the study of a defect (r²SCAN+rVV10, against HSE06's band edges) gives interstitial Zn in Hg4BeSe5 (space group I-4) a defect's formation energy in mid-gap, under the growth that favours it of 0.59 eV and an interstitial's formation energy in mid-gap, from its element of -0.56 eV. the study of a defect (r²SCAN, against HSE06's band edges) gives Sn substituting for In in bixbyite In₂O₃ (space group Ia3̄, cubic) a defect's formation energy in mid-gap, under the growth that favours it of -1.75 eV. hybrid DFT (HSE06) predicts that MnZrO₃ (space group R3c, rhombohedral) has a largest atomic moment of 4.17 μB, a magnetisation of 0.00 T and a lead of parallel spins over the best other order of -30 meV per magnetic atom. r²SCAN+rVV10 gives WC-type ZrSe a net magnetic moment of 0.00 μB/atom. RPBE gives the (103) surface of CaNi2Si2 (space group I4/mmm) an adsorption energy of C by RPBE of 3.148 eV, an adsorption energy of CH3 by RPBE of 0.41 eV and an adsorption energy of C less that of CH3 by RPBE of 2.74 eV. When Y2O3 (C2/m) is measured, the density is 5.41 g/cm³ (monoclinic, theoretical (X-ray) density). When Y2O3 (Ia-3) is measured, the cohesive energy is 7.257 eV per atom (heats of formation). DFT (r2SCAN) gives monoclinic Y₂O₃ (space group C2/m, monoclinic) a density of 5.45 g/cm³, an energy above competing phases of 35 meV/atom and a cohesive energy of 7.18 eV/atom. DFT (r2SCAN) gives the Nb₃Al (001) surface (space group Cmcm, orthorhombic) (slab: large) an adsorption energy of Cl by r2SCAN of -2.60 eV, an adsorption energy of OH by r2SCAN of -2.11 eV and an adsorption energy of Cl less that of OH by r2SCAN of -0.496 eV. HSE06 with spin-orbit coupling where it matters, at 300 K predicts that Ba4Nb2WO12 (space group R3m) has a density-of-states mass of the electrons in HSE06 of 1.42 mₑ. DFT (r2SCAN) gives a B interstitial defect in Sc₅Si₃ (space group P6₃/mcm, hexagonal) a binding energy of one added B atom of -0.14 eV, a volume that one added B atom takes up of 6.7 Å³ and a change of the cell's net moment with one B atom added of 0.00 μB. DFT (r2SCAN) gives the dilute limit of Fe doping in NiIr₃ (space group I4/mmm, tetragonal) a heat of solution of Fe of -0.44 eV, a heat of solution of Fe at saturation of 0.13 eV and a change of volume by one atom of Fe of 1.1 Å³. r²SCAN+U gives Sr₁₂HgCo₅Si₁₂O₄₂ (space group P1, triclinic) a volume of 14.1 Å³/atom. DFT (r2SCAN) predicts that the dilute limit of Y doping in AuCd-type MoIr has a heat of solution of Y of 0.95 eV, a heat of solution of Y at saturation of 2.48 eV and a change of volume by one atom of Y of 8.7 Å³. DD-r²SCANH with spin-orbit coupling predicts that MgZn₂Se₂S (space group Cmc2₁, orthorhombic) has a theoretical band gap of 3.74 eV. DD-RSH-CAM with spin-orbit coupling predicts that CsNb₃O₈ (space group P2₁/m, monoclinic) has a theoretical excess of the least direct gap over the band gap by DD-RSH-CAM of 0.07 eV. DFT (r2SCAN) gives NaCl-type ThSb a net magnetic moment of 0.00 μB/atom. the study of doping limits (r²SCAN, against HSE06's band edges) gives BiInTe (space group Pnma) a n-type doping limit below the conduction-band bottom of -0.12 eV, a p-type doping limit above the valence-band top of -0.13 eV and a higher doping limit of -0.12 eV. the study of adsorption in HSE06+D4 (starting from r²SCAN's structures) predicts that the BaMgO₂ (001) surface (space group Pnma, orthorhombic) has an adsorption energy of F by HSE06+D4 of 0.198 eV. r²SCAN+rVV10 gives C₆O₃N₆ (space group P2₁/c, monoclinic) a density of 1.84 g/cm³, an energy above competing phases of 765 meV/atom and a cohesive energy of 5.24 eV/atom. DFT (r2SCAN) gives the Zr₈N₇ (221) surface (space group C2/m, monoclinic) (remark: on (221), with the saddle 0.56 eV below the gas) a barrier to splitting gaseous H2O in r2SCAN of 0.00 eV. DFT (r2SCAN) gives Y₆OsO₁₂ (space group R3̄, rhombohedral) a volume of 13.5 Å³/atom. DFT (r2SCAN) predicts that Hf₁₂Zn₁₂SiN₄ (space group F4̄3m, cubic) (treated as non-magnetic) has a volume of 15.2 Å³/atom. r²SCAN+rVV10 predicts that orthorhombic LaYO3 (space group Pnma) has a formation energy of -3.83 eV/atom. r²SCAN+rVV10 predicts that CuIn3Sb2Te2 (space group P-4m2) has a density of 5.82 g/cm³, an energy above competing phases of 13 meV/atom and a cohesive energy of 3.07 eV/atom. hybrid DFT (HSE06) gives Zn₂AlO₂N (space group Imm2, orthorhombic) a net magnetic moment of 0.00 μB/atom. DFT (r2SCAN) predicts that the Cs₂GeTe₃O₁₂ (011̄5) surface (space group R3̄m, rhombohedral) (remark: may be polar) has a surface energy of 1.05 J/m2. Experimentally, MgB7 (Imma) has a band gap of 1.9 eV (single crystal, UV-vis spectroscopy). an optimally tuned hybrid predicts that MgB₇ (space group Imma, orthorhombic) has a theoretical band gap of 2.25 eV. r²SCAN+rVV10 gives Rb₂NaYI₆ (space group Fm3̄m, cubic) a density of 3.95 g/cm³, an energy above competing phases of 48 meV/atom and a cohesive energy of 3.19 eV/atom. DFT (r2SCAN) predicts that Mg₂CdSe₃ (space group Cc, monoclinic) has a formation energy of -1.23 eV/atom. DFT (r2SCAN) predicts that the Zr₂Cu₂Si₃ (112) surface (space group P4/nmm, tetragonal) has a work function of 4.45 eV. r²SCAN+rVV10 predicts that Pd4PbSnBi2 (space group Cm) has a density of 11.92 g/cm³, an energy above competing phases of 35 meV/atom, a cohesive energy of 4.01 eV/atom and a states at Fermi level of 0.32 per eV per atom. optB86b-vdW gives ScAl₁₆Sb₁₅O₄₈ (space group R3, rhombohedral) a formation energy of -2.36 eV/atom. r²SCAN+rVV10 gives the Sr₂GaNbO₆ (001) surface (space group I4/m, tetragonal) a surface energy of 1.48 J/m2.